PBEsol predicts that BaCu2Se4Sn [Ama2, no. 40] has a mean atomic volume of 25.6 Å^3/atom. Experiment gives it a volume of 26.37 Å³/atom (298 K, diffraction). r2SCAN gives B2Pt3 [R-3c, no. 167] a ΔH_f of -0.25 eV/atom. r2SCAN+rVV10 predicts that Ba2La2O5 [Pnma, no. 62] has a ΔH_f of -3.25 eV/atom. r2SCAN predicts that the Hf2InN(10-10) surface [P63/mmc, no. 194] has a surface energy per unit area of 1.54 J/m². r2SCAN+rVV10 gives Au3Bi2Rb3 [R-3m, no. 166] a B_0 of 21 GPa. r2SCAN predicts that La4PtSi5O18 [P1] has a net magnetization of 0.00 μB per atom. r2SCAN+rVV10 predicts that La3AsO [Pm-3m] has a net magnetization of 0.00 μB per atom. the study of doping limits (r2SCAN, against HSE06's band edges) gives Zn2GeSiP4 [I-4] an n-type doping limit below the conduction band minimum of 0.089 eV and a p-type pinning energy relative to the VBM of -0.05 eV. r2SCAN+rVV10 gives the (001) surface of Sc3CuSi2 [Pnma] a work function Φ of 3.82 eV. r2SCAN+rVV10 predicts that Ca3Cu2Ge3O12 [Ia-3d, no. 230] has a net magnetization of 0.00 μB per atom. PBEsol predicts that C6Nb5Ti [C2/m, no. 12] has a B_0 of 313 GPa. r2SCAN predicts that V5C4 [C2/m] has a mean atomic volume of 9.8 Å^3/atom.